At the r2SCAN level, AgSc2AsSe2 (I-4m2, tetragonal) shows a volume of 28 A^3/atom.

At the AM05 level, Cd2Ag3 (Immm, orthorhombic) (-3% uniaxial strain along [001]) shows a volume of 18 A^3/atom.

At the SevenNet-0+D3(BJ) (machine-learned potential) level, Ba4BiSbO8 (Cmmm, orthorhombic) shows a volume of 18 A^3/atom.

At the HISS level, LiCd2InS4 (I-42m, tetragonal) shows a volume of 24 A^3/atom.

At the r²SCAN+rVV10 level, Rh2Ni4In2BC (I4/mmm, tetragonal) shows a volume of 12 A^3/atom.

At the BLYP+U level, Zn4S3Se (P-4m2, tetragonal) (at 16 GPa) shows a volume of 18 A^3/atom.

According to CHGNet 0.3.0 (machine-learned potential), Na2Fe2OTe2 (I4/mmm, tetragonal) has a volume of 21 A^3/atom.

According to MACE-MPA-0 (machine-learned potential), GaAl3AsP3 (P3m1, trigonal) has a volume of 21 A^3/atom.

According to MACE-MPA-0 (machine-learned potential), Sr2Ru4Ge2AsP (Amm2, orthorhombic) (+1% biaxial strain in the (100) plane) has a volume of 20 A^3/atom.

According to PET-MAD-S 1.6 (machine-learned potential), Ca3AlGa2Si2NbO14 (C2, monoclinic) (-0.5% uniaxial strain along [100]) has a volume of 12 A^3/atom.

At the Tersoff (force field) level, hexagonal-diamond Ge (P6_3/mmc, hexagonal) shows a volume of 23 A^3/atom. When Ge (Fd-3m) is measured, the volume is 22.63 Å³/atom (298 K, diffraction).

According to BEEF-vdW, Ba2PdGe (R3m, rhombohedral) has a volume of 40 A^3/atom.

At the r2SCAN level, K3SbTe4 (I-43m, cubic) shows a volume of 39 A^3/atom.

At the HSE06 level, Bi4O7 (P-1, triclinic) shows a volume of 16 A^3/atom. In experiments on it, the volume is 15.47 Å³/atom (diffraction).

According to vdW-DF3-opt1, Nb2AsP (Pc) has a volume of 17 A^3/atom.

At the r2SCAN level, Ag2BiGaSe4 (I-4) shows a volume of 28 A^3/atom.

At the GFN1-xTB (tight binding) level, Ti3NbC3N (Amm2, orthorhombic) shows a volume of 9 A^3/atom.

According to r2SCAN, HfAu2Zn (Fm-3m, cubic) has a volume of 17 A^3/atom.

At the OFR2 level, Ta4Cu2Ni (Cmmm) shows a volume of 15 A^3/atom.

According to PBEsol, Al3PAsSb (P3m1, trigonal) (+1.6% biaxial strain in the (11-20) plane) has a volume of 25 A^3/atom.

According to r2SCAN, Cu3Au-type ZnPt3 has a volume of 15 A^3/atom. Experiment gives it a volume of 14.75 Å³/atom (diffraction).

According to PET-MAD-S 1.6 (machine-learned potential), Ag2CuSbSe4 (I-42m, tetragonal) has a volume of 26 A^3/atom.

At the r2SCAN level, Na2CdPbS2Se2 (Fmm2, orthorhombic) shows a volume of 30 A^3/atom.

According to PET-OMAD-S (machine-learned potential), HfZr3N4 (Pmmm, orthorhombic) has a volume of 12 A^3/atom.

At the r²SCAN-L level, MgPtAl5 (P4/mmm, tetragonal) shows a volume of 17 A^3/atom.

According to r²SCAN+rVV10, CdMg2O3 (P3m1, trigonal) has a volume of 13 A^3/atom.

At the SevenNet-l3i5 (machine-learned potential) level, L12 Ni3Al (+2.4% biaxial strain in the (110) plane) shows a volume of 12 A^3/atom.

At the r2SCAN level, Rb2K2Na4Se3S (I4mm) shows a volume of 29 A^3/atom.

According to PET-OMat-S (machine-learned potential), Ta2NbGeSi5 (C2, monoclinic) has a volume of 15 A^3/atom.

According to r2SCAN, Na3InCl6 (R-3, rhombohedral) has a volume of 25 A^3/atom.

According to optB88-vdW, GePbC3 (R-3m) has a volume of 14 A^3/atom.

According to PBEsol, SrTiO3 (R-3, rhombohedral) has a volume of 13 A^3/atom. Experiment gives SrTiO3 (Pm-3m) a volume of 11.91 Å³/atom (diffraction).